DFT results

We ran GGA-PBEsol on Ta2IrC2 (space group I4/mmm) and found that its computed E_gap is 0.00 eV.
When the (11-20) surface of CdZnO2 (space group P3m1) is calculated with r2SCAN meta-GGA, the E_surf is 0.80 J/m2.
We ran HSE06 hybrid DFT on RbClO4 (space group I41/amd) and found that its computed minimum direct band gap is 7.77 eV.
When the (01-12) face of Ag2SrGeS4 (space group P3221) is calculated with r2SCAN+rVV10, the E_surf is 0.56 J/m2.
We ran r2SCAN+rVV10 on ordered In0.75Ga0.25Sb (space group P-43m) and found that its G is 25 GPa and its Young's modulus of elasticity is 63 GPa.
When the (103) face of Sr2SF2 (space group I4/mmm) is calculated with band alignment in G0W0 (on r2SCAN's bands), the ionisation energy of the most stable surface (G₀W₀) is 5.52 eV and the one-shot GW electron affinity at the most stable facet is -0.42 eV.
We ran r2SCAN meta-GGA on the (112) face of CoMn3 (space group P4/mmm) and found that its work function is 4.07 eV.
We ran r2SCAN meta-GGA on rock-salt SrO (space group Fm-3m) and found that its self-trapped hole (STH) binding energy is 0.36 eV, its hole polaron level above the VBM is 1.32 eV and its O-site self-trapped hole (STH) level above the valence band edge is 1.32 eV.
We ran HSE06 hybrid DFT on Pd20Mg3Si6 (space group I4/mmm) and found that its computed E_gap is 0.00 eV.
When Zn8Pd24RhLu6Ba6 (space group Pm-3m) is calculated with r2SCAN meta-GGA, the density ρ is 9.40 g/cm³, the energy above the lowest-energy combination of other phases is 58 meV per atom, the cohesion energy is 4.14 eV per atom and the Fermi-level density of states is 0.33 per eV per atom.
When raspite (PWO) is calculated with HSE06 hybrid DFT, the computed E_gap is 3.93 eV. In experiments on it, the optical gap is 3.75 eV (6 K, exciton band from reflectance with Kramers-Kronig analysis).
When the (100) face of GaSbO4 (gallium antimonate) (space group I41md) is calculated with HSE06, as a correction to r2SCAN+rVV10, the HSE06 ionization potential is 9.11 eV and the depth of the HSE06 conduction band edge below the vacuum level at the most stable surface is 6.27 eV.
When the (11-2) face of BiO5As (space group C2/c) is calculated with r2SCAN+rVV10, the VBM depth below vacuum (semi-local functional) is 7.72 eV and the electron affinity E_ea calculated with a semilocal XC functional is 6.26 eV.
When AlSiS3 (space group P-1) is calculated with optB86b-vdW, the net magnetic moment μ is 0.00 μ_B/atom.
When the (01-11) face of Ir2Os (space group P-3m1) is calculated with r2SCAN+rVV10, the work function is 5.54 eV.
We ran r2SCAN meta-GGA on the (210) face of CuAu-ordered Ga0.5Al0.5As (space group P-4m2) and found that its E_surf is 1.04 J/m2.